HSE06@PBE predicts that Zr2LaNaO6 (Fm-3m) has a calculated lowest direct band-gap energy E_dir of 4.833 eV.
HSE06@PBE gives Ag3TlSe2 (C2/m) a calculated lowest direct band-gap energy E_dir of 1.169 eV.
PBE+D3(BJ)-ATM gives ScLiS2 (R-3m) ((0001) biaxial strain, ε = -2%) a calculated lowest direct band-gap energy E_dir of 2.378 eV.
PBE+D3(BJ) gives Zr2N2ClBr (Pmm2) ((001) biaxial strain, ε = -0.8%) a calculated lowest direct band-gap energy E_dir of 1.904 eV.
HSE06@PBE predicts that GaSb (-2.4% uniaxial strain parallel to [001]) has a calculated lowest direct band-gap energy E_dir of 0.898 eV. As measured, unstrained GaSb (zincblende, F-43m) has a band gap of 0.81 eV (4 K).
PBE0@PBE predicts that W2Mo2SSe7 (P3m1) (-2.4% biaxial strain in the (0001) plane, other dimensions held) has a calculated lowest direct band-gap energy E_dir of 2.476 eV.
HSE06@PBE predicts that GeSi2N4 (Cc) (-2.4% uniaxial strain parallel to [010]) has a calculated lowest direct band-gap energy E_dir of 4.956 eV.
r2SCAN gives ZnMg3Se4 (Cm) a calculated lowest direct band-gap energy E_dir of 2.595 eV.
HSE06@PBE gives CaMgO2 (R-3m) a calculated lowest direct band-gap energy E_dir of 6.180 eV.
GW (G₀W₀@PBE) predicts that MgGeN2 (R3m) has a calculated lowest direct band-gap energy E_dir of 1.079 eV. In experiments on MgGeN2 (Pna21), the band gap is 4.28 eV (film, optical transmittance).
HSE06@PBE predicts that a freestanding sheet of PbSe has a calculated lowest direct band-gap energy E_dir of 1.585 eV.
HSE06 predicts that LiRbSO (P3m1) has a calculated lowest direct band-gap energy E_dir of 2.046 eV.
GFN1-xTB (tight binding) gives a sheet of WSSe (+3% biaxial strain in its plane) a calculated lowest direct band-gap energy E_dir of 1.657 eV.
PBE+D3 gives Al3LaO6 (R3) a calculated lowest direct band-gap energy E_dir of 4.604 eV.
r2SCAN gives cubic TiBaO3 a calculated lowest direct band-gap energy E_dir of 2.430 eV. Measurements on it find a band gap of 3.41 eV (thermal gap from high-temperature equilibrium conductivity (above 600 C), conductivity minimum vs PO2).
PBE0 gives In3PAsSb (P3m1) a calculated lowest direct band-gap energy E_dir of 0.443 eV.
PBEsol predicts that KScHf2O6 (Amm2) (at 8 GPa) has a calculated lowest direct band-gap energy E_dir of 3.796 eV.
WC predicts that Zn3MgO4 (P3m1) (+1.6% uniaxial strain parallel to [1-100]) has a calculated lowest direct band-gap energy E_dir of 1.314 eV. As measured, Zn3MgO4 (alloy, P63mc) has a band gap of 3.83 eV (film, optical absorption).
HSE06@PBE gives InAlAs2 (Pmn21) (on the lattice of GaAlAs2) a calculated lowest direct band-gap energy E_dir of 1.673 eV.
vdW-DF predicts that Ta2LiAgO6 (Cmmm) (at 4 gigapascals) has a calculated lowest direct band-gap energy E_dir of 1.591 eV.
LDA predicts that NaSbO3 (Cmcm) has a calculated lowest direct band-gap energy E_dir of 1.106 eV. As measured, NaSbO3 (ilmenite, R-3) has a band gap of 3.6 eV.
PBEsol gives AlN (at 10 gigapascals) a calculated lowest direct band-gap energy E_dir of 4.441 eV. Measurements on AlN (2H, P63mc) at ambient pressure find a band gap of 6.2 eV (direct).
HSE06@PBE predicts that Hf2N2S (P6_3/mmc) ((0001) biaxial strain, ε = -4.5%) has a calculated lowest direct band-gap energy E_dir of 3.530 eV.
revPBE gives BiNaS2 (R-3m) a calculated lowest direct band-gap energy E_dir of 1.684 eV. In experiments on BiNaS2 (alloy, Fm-3m), the band gap is 1.4 eV (nanostructure, optical absorption).